We ran PBE on TbCo6Si6 (P6/mmm, No. 191) and found that its volume per atom is 12 Å3/atom.
In the lab, Te (P3121) shows a volume of 33.99 Å³/atom (diffraction). We ran r2SCAN on trigonal tellurium (P3$_{1}$21) and found that its volume per atom is 36 Å3/atom.
When hafnium molybdenum nitride (Hf$_{3}$MoN$_{4}$) (Pmn2$_{1}$) (+2.4% strain applied along the [001] axis) is calculated with PET-MAD-S 1.6 (machine-learned potential), the volume per atom is 12 Å3/atom.
We ran MACE-MPA-0 (machine-learned potential) on AlB$_{2}$N$_{2}$P (P3m1) and found that its volume per atom is 10 Å3/atom.
We ran optB88-vdW on Ni$_{3}$Sn$_{2}$In$_{2}$ intermetallic (C2/m) and found that its volume per atom is 19 Å3/atom.
We ran PBE+D3(BJ) on Mo$_{2}$S$_{3}$Te (Imm2) and found that its volume per atom is 19 Å3/atom.
We ran PBEsol on indium gallium phosphide (InGa$_{3}$P$_{4}$) (Amm2) and found that its volume per atom is 21 Å3/atom.
When strontium calcium ruthenium oxide (SrCaRu$_{2}$O$_{6}$) (Imm2) (+1.5% strain applied along the [100] axis) is calculated with SevenNet-l3i5 (machine-learned potential), the volume per atom is 12 Å3/atom.
When Hf$_{2}$ZrS$_{2}$Se$_{4}$ (Cm) is calculated with PBE+D3(BJ), the volume per atom is 23 Å3/atom.
Measurements on MgGeO3 (R-3) find a volume of 9.67 Å³/atom (diffraction). When ilmenite-type magnesium metagermanate (R-3) is calculated with MACE-MPA-0 (machine-learned potential), the volume per atom is 10 Å3/atom.
We ran MACE-MPA-0 (machine-learned potential) on AuAg$_{2}$ intermetallic (Fm-3m) and found that its volume per atom is 22 Å3/atom.
Experimentally, CsPb2Cl5 (I4/mcm) has a volume of 30.19 Å³/atom (223 K, diffraction). When tetragonal CsPb2Cl5 (I4/mcm) is calculated with PBEsol, the volume per atom is 30 Å3/atom.